Computed values

Crystal  Space group  Functional  Result  observed
orthorhombic CsTmCdTe3  Cmcm  revTPSS  lattice constant a 4.454 Å; lattice constant b 17.200 Å; lattice constant c 11.640 Å  a = 4.457, b = 16.824, c = 11.696 Å (293 K, diffraction, on the paper's own axes)
palladium cobaltate delafossite  -  BEEF-vdW  isotropic shear modulus 81.6 GPa; isotropic Young's modulus 213 GPa; isotropic Poisson's ratio 0.307; elastic constant C11 287 GPa; elastic constant C12 104 GPa; elastic constant C13 112 GPa  -
trigonal titanium dibromide  P-3m1  PBE0  computed least direct gap 3.64 eV  -
ReSi  P213  RPBE  volume 14.0 Å³ per atom  volume 13.61 Å³/atom (diffraction)